At the PBE level, PbCdSTe (P4/mmm) (pressure: 0.5 GPa) shows a mean atomic volume of 28.3 Å³/atom.

According to PBE, ordered Si0.5Ge0.5 (Pmm2) has a mean atomic volume of 21.9 Å³/atom.

At the rigid-ion Morse (force field) level, cuprite (red copper oxide) (ε_biax = +1.2% in the (111) plane) shows a mean atomic volume of 13.1 Å³/atom. Experiment gives unstrained Cu2O (Pn-3m) a volume of 12.96 Å³/atom (diffraction).

According to PET-MAD-S 1.6 (machine-learned potential), Ni6BSi2 (P-62m) (uniaxially strained by +0.8% along [0001]) has a mean atomic volume of 10.0 Å³/atom. In experiments on unstrained Ni6BSi2 (P-62m), the volume is 10.38 Å³/atom (diffraction).